DFT results

## PtNiGeSi [Pmn21], +2% uniaxial strain along [010]
PBE results
cell volume per atom: 14.7 Å³/atom

## ordered In₀.₅Ga₀.₅As₀.₅Sb₀.₅ [Pm, no. 6]
PBEsol results
cell volume per atom: 28.4 Å³/atom

## rutile TaO2 [P42/mnm], at 3 GPa
rSCAN results
cell volume per atom: 11.6 Å³/atom
measured: TaO2 (I41/a) at ambient pressure: volume 11.31 Å³/atom (diffraction)

## RbBe2BO3F2 [R32]
PBEsol results
cell volume per atom: 12.6 Å³/atom
measured: volume 12.53 Å³/atom (293 K, diffraction)

## W2MoGeSi5 [Cm], +3% biaxial strain in the (100) plane
MACE-MPA-0 (machine-learned potential) results
cell volume per atom: 14.4 Å³/atom

## B6N5P [R3], -3.6% biaxial strain in the (0001) plane
GFN1-xTB (tight binding) results
cell volume per atom: 6.4 Å³/atom

## M-type LuTaO4 [C2/c]
PET-OMAD-S (machine-learned potential) results
cell volume per atom: 11.8 Å³/atom
measured: LuTaO4 (P2/c): volume 11.92 Å³/atom (diffraction)

## Mg₄As₂O₉ [P3̄, no. 147], 2 GPa
PBE results
cell volume per atom: 10.0 Å³/atom

## Li2BiNbO6 [R3]
MACE-MPA-0 (machine-learned potential) results
cell volume per atom: 12.4 Å³/atom

## Mo₂Co [Fm3̄m, no. 225], 1.5 GPa
PET-OMAD-S (machine-learned potential) results
cell volume per atom: 15.1 Å³/atom

## Ba2SeS [P4/mmm], +1.2% biaxial strain in the (001) plane
PBEsol results
cell volume per atom: 34.4 Å³/atom

## Li₂AsBiO₆ [R3, no. 146]
AM05 results
cell volume per atom: 11.4 Å³/atom